Simulation summary

[PBEsol] Mg2Cd3S4Te [R3m]: calculated smallest direct gap = 0.292 eV
[HSE06] TlInCdGeSe4 [I222, orthorhombic]: calculated smallest direct gap = 0.788 eV
[r2SCAN] Sn2TiO4 [P4_2/mbc, tetragonal], (001)-plane biaxial strain: +3%: calculated smallest direct gap = 1.431 eV; vs experiment: Sn2TiO4 (P42/mbc): optical gap = 1.5 eV (roughly, the onset of the photovoltage, at an unstated temperature, by surface photovoltage spectroscopy, on a powder)
[r2SCAN] Ag2CeN2 [P-3m1, trigonal], (0001)-plane biaxial strain: +2.4% (remark: doubtful: the gap is so narrow that the bands may be crossed or inverted): calculated smallest direct gap = 0.493 eV
[HISS] MgCd4S4Te [R3m]: calculated smallest direct gap = 1.201 eV
[HSE06] B5N3As2 [Cm], +2% biaxial strain in the (001) plane: calculated smallest direct gap = 1.281 eV
[PBE0] Zn7HgSe7Te [P3m1, trigonal], uniaxial strain ∥ [0001]: +1%: calculated smallest direct gap = 1.683 eV
[SCAN] Cs2Na3Br5 [C2/m, monoclinic], using the Rb2Na3Br5 cell parameters: calculated smallest direct gap = 4.804 eV
[HSE06] LaSeH [P-6m2, hexagonal]: calculated smallest direct gap = 3.230 eV, 50th-percentile optical transition energy = 6.249 eV
[r²SCAN0] K2CdGe [Cmcm, orthorhombic], using the K2CdSn cell parameters: calculated smallest direct gap = 1.470 eV
[HSE06] PbCr2O5 [P2_1/m, monoclinic] (remark: not the ground state): calculated smallest direct gap = 2.464 eV, maximum atom-resolved spin moment = 1.662 Bohr magnetons
[HSE06+D3] C4F6 [R-3m], +2% biaxial strain in the (0001) plane: calculated smallest direct gap = 7.741 eV, energy difference ΔE with respect to the unstrained lattice = -0.566 meV atom⁻¹, average in-plane stress (tensile positive) = 0.322 GPa